Task: estimate the PET-MAD-S 1.6 (machine-learned potential) result for orthorhombic hafnium titanium vanadium silicide HfTiV₂Si₄ (Pmmm).
Answer: volume 14.3 Å^3/atom

Task: estimate the DFT (PBE) result for trigonal ordered Cd₀.₂₅Zn₀.₇₅Te (P3m1).
Answer: volume 31.2 Å^3/atom

Q: What does PET-OMat-S (machine-learned potential) give for hexagonal nickel cadmium germanide Ni₄CdGe (P6̄m2)?
A: The volume is 12.9 Å^3/atom.

Task: estimate the GFN1-xTB (tight binding) result for bronze-phase O₂Ti (at 4 GPa).
Answer: volume 10.3 Å^3/atom
Measurements on O2Ti (P42/mnm) at ambient pressure find a volume of 10.38 Å³/atom (diffraction).

Task: estimate the DFT (PBE) result for tetragonal lanthanum platinum silicide LaPt₂Si₂ (I4/mmm).
Answer: volume 18.6 Å^3/atom

Q: What does rev-vdW-DF2 give for K2TaNbO6 (R3m)?
A: The volume is 13.1 Å^3/atom.

Q: What does Stillinger-Weber (force field) give for trigonal HgSeTe₂Zn₂ (P3m1) (at 2 GPa)?
A: The volume is 27.0 Å^3/atom.

Task: estimate the DFT (PBE) result for monoclinic hafnium vanadium silicide HfV₃Si₄ (Pm).
Answer: volume 14.4 Å^3/atom